1. bct Sn (I4/mmm): DFT (r2SCAN) volume 27 Å³/atom; vs lab value: volume = 29.51 Å³/atom (diffraction)
2. alpha-Al4SiC4: Boltzmann equation in r2SCAN relative coherence contribution to the lattice thermal conductivity at 300 K (BTE, r2SCAN) 1.18 %, r2SCAN Boltzmann-transport lattice thermal conductivity anisotropy (highest/lowest direction) at 300 K 1.60, smallest principal value of the lattice thermal conductivity tensor at 300 K from the Boltzmann transport equation with r²SCAN 20.23 W/m-K, r2SCAN BTE mode-averaged phonon linewidth normalized by frequency at 300 K 0.89 %, average lattice thermal conductivity at 300 K from the Boltzmann transport equation with r2SCAN 28.27 W/m-K, direction-averaged κ_L (r2SCAN, 300 K, 20 nm grains) 9.54 W/m-K
3. Nd3AlGe3 (Cmcm): DFT (r2SCAN) modulus of rigidity 49 GPa, E 121 GPa
4. Zn5TeSe4 (I-4): r2SCAN+rVV10 magnetization M 0.0 μB per atom